Task: estimate the DFT-r2SCAN result for Ru4CoPtNi2 (P4/mmm) (remark: doubtful).
Answer: mean atomic volume 12.8 Å^3/atom

Q: What does Stillinger-Weber (force field) give for Cd2HgSe3 (P3m1)?
A: The mean atomic volume is 27.8 Å^3/atom.

Q: What does DFT-PBEsol give for tetragonal TlAlF4 (thallium tetrafluoroaluminate) (P4/mmm, no. 123) (+3% uniaxial deformation along [001], cell otherwise fixed)?
A: The average distance from each atom to its closest neighbor is 2.000 Å, the smallest first-neighbour distance of aluminum is 1.799 Å and the longest Al bond length in the first coordination shell is 1.823 Å.

Q: What does DFT-PBE give for tetragonal LaB2C2 (P4/mbm, no. 127) (ε_biax = -1% in the (001) plane)?
A: The out-of-plane strain normal to (001) is 0.457 %.

Q: What does DFT-PBE give for Ga3Al3As5Sb (Cm) (-1% biaxial strain in the (001) plane)?
A: The mh* (harmonic average over directions) is 0.133 mₑ, the strain energy per atom is 2.242 meV per atom and the ⟨σ∥⟩ (tension positive) is -1.444 GPa.

Task: estimate the DFT (LDA) result for rhombohedral Nb2CO (R-3m, no. 166) (+2% uniaxial deformation along [1-100]).
Answer: electronic density of states near the Fermi level (within about 0.2 eV) 0.307 states/eV per atom and average Fermi velocity 7.040 10⁵ m/s

Task: estimate the DFT-r2SCAN result for tetragonal Sc2InAl2N5 (I4/mmm, no. 139).
Answer: me* 0.33 mₑ

Q: What does PBE+U give for Ag2VOF5 (P31)?
A: The largest on-site spin moment is 0.000 Bohr magnetons.

Task: estimate the PET-MAD-S 1.6 (machine-learned potential) result for LiCrRu2 (Fm-3m) (+0.5% biaxial strain in the (001) plane).
Answer: strain energy per atom 0.718 meV per atom and ⟨σ∥⟩ (tension positive) 1.959 GPa

Task: estimate the PET-OMAD-S (machine-learned potential) result for orthorhombic TaNbAsP (Pmm2, no. 25) (-0.8% uniaxial deformation along [010]).
Answer: strain energy per atom 0.607 meV per atom and axial stress under uniaxial loading (tensile positive) -1.448 GPa

Q: What does BLYP give for cubic Ge5C3 (P-43m, no. 215)?
A: The polycrystalline shear modulus in the Voigt-Reuss-Hill approximation is 90.09 GPa, the isotropic Young's modulus in the Voigt–Reuss–Hill (VRH) scheme is 207.3 GPa, the elastic constant C11 is 193.5 GPa, the elastic constant C12 is 51.38 GPa, the elastic constant C44 is 105.6 GPa and the polycrystalline Poisson's ratio ν (Hill average) is 0.150.

Task: estimate the HSE06@PBE result for InGaSTe (Pmn21) (+3% uniaxial strain along [100]) (remark: doubtful).
Answer: calculated electronic band gap 1.19 eV

Q: What does DFT-r2SCAN give for Li2Zn (I4/mmm)?
A: The calculated electronic band gap is 0.00 eV.

Task: estimate the GW (G₀W₀@PBE) result for trigonal yttrium oxyfluoride (R-3m starting geometry).
Answer: calculated lowest direct band-gap energy E_dir 7.122 eV
As measured, it has a band gap of 7.2 eV (powder).

Q: What does vdW-DF-cx give for cubic CaPb3 (Pm-3m, no. 221)?
A: The lowest zone-centre optic mode frequency (negative when imaginary) is 37.73 cm⁻¹.

Q: What does PBE+D3 give for orthorhombic SiC3 (Pmm2, no. 25)?
A: The electronic density of states near the Fermi level (within about 0.2 eV) is 0.054 states/eV per atom.

Q: What does DFT-PBE give for Ge2N2O (Cmc21)?
A: The mean atomic volume is 14.3 Å^3/atom.
Measurements on it find a volume of 13.68 Å³/atom (diffraction).

Q: What does DFT-PBEsol give for tetragonal In2GaAlP4 (P-4m2, no. 115)?
A: The lowest zone-centre optic mode frequency (negative when imaginary) is 61.72 cm⁻¹.

Q: What does DFT (LDA) give for orthorhombic Ni5CuAl6 (Cmmm, no. 65) (under +3.6% shear between [001] and [100])?
A: The electronic density of states near the Fermi level (within about 0.4 eV) is 0.345 states/eV per atom.

Q: What does HSE06@PBE give for trigonal InAl2Sb3 (P3m1, no. 156) (at a pressure of 1.5 GPa)?
A: The calculated electronic band gap is 1.46 eV.

Task: estimate the WC result for monoclinic LiNbO3 (lithium niobate) (C2/m, no. 12) (remark: doubtful: it includes the strain energy of another functional's geometry).
Answer: formation enthalpy -2.60 eV atom⁻¹
As measured, LiNbO3 (rhombohedral, R3c) has a formation enthalpy of -1342 kJ/mol (powder, 298 K, oxide melt solution calorimetry with thermochemical cycle).

Task: estimate the DFT-PBEsol result for rhombohedral BaTiO3 (R3m).
Answer: structural energy difference relative to the Amm2 form -0.28 meV per atom

Q: What does PBE+D3(BJ) give for trigonal HfSSe (P3m1, no. 156) (under biaxial strain of +1% in the (0001) plane, other dimensions fixed) (remark: without LO-TO splitting)?
A: The highest-frequency Γ mode without LO–TO splitting is 297 cm⁻¹.

Q: What does DFT-HSE06 give for a 2D slab of MoSSe (remark: doubtful)?
A: The ionization potential (IP) is 6.40 eV.

Q: What does PET-OMat-S+D3(BJ) (machine-learned potential) give for trigonal InGaP2 (P3m1, no. 156) (ε_biax = +4.5% in the (0001) plane)?
A: The mean atomic volume is 24.5 Å^3/atom.

Q: What does DFT-PBE give for RuNiAl2 (P4/mmm)?
A: The electronic density of states near the Fermi level (within about 0.2 eV) is 0.356 states/eV per atom and the average Fermi velocity is 5.248 10⁵ m/s.

Q: What does DFT-r2SCAN give for rhombohedral W3Mo (R-3m, no. 166) (ε_biax = +3.6% in the (11-20) plane)?
A: The mean atomic volume is 16.6 Å^3/atom.

Task: estimate the PET-OMat-S (machine-learned potential) result for rhombohedral BaNb3O6 (R3m, no. 160) (-1% uniaxial deformation along [0001]).
Answer: strain energy per atom 0.997 meV per atom and axial stress under uniaxial loading (tensile positive) -2.641 GPa

Task: estimate the DFT-r2SCAN result for trigonal Al3NAs2 (P3m1, no. 156).
Answer: mean atomic volume 18.3 Å^3/atom

Q: What does MACE-MPA-0 (machine-learned potential) give for monoclinic Pd3NiGe2Si2 (Pm, no. 6) (+0.75% uniaxial deformation along [100])?
A: The mean atomic volume is 14.9 Å^3/atom.

Task: estimate the DFT-PBEsol result for rhombohedral Bi2RuFeO6 (R3, no. 146) (+1.6% uniaxial deformation along [0001]).
Answer: magnetic moment 0.39 μB per atom

Q: What does PBE+D3(BJ) give for hexagonal InGaSe2 (P-6m2, no. 187) (under biaxial strain of +1.6% in the (0001) plane, other dimensions fixed)?
A: The strain energy per atom is 3.774 meV per atom and the ⟨σ∥⟩ (tension positive) is 1.441 GPa.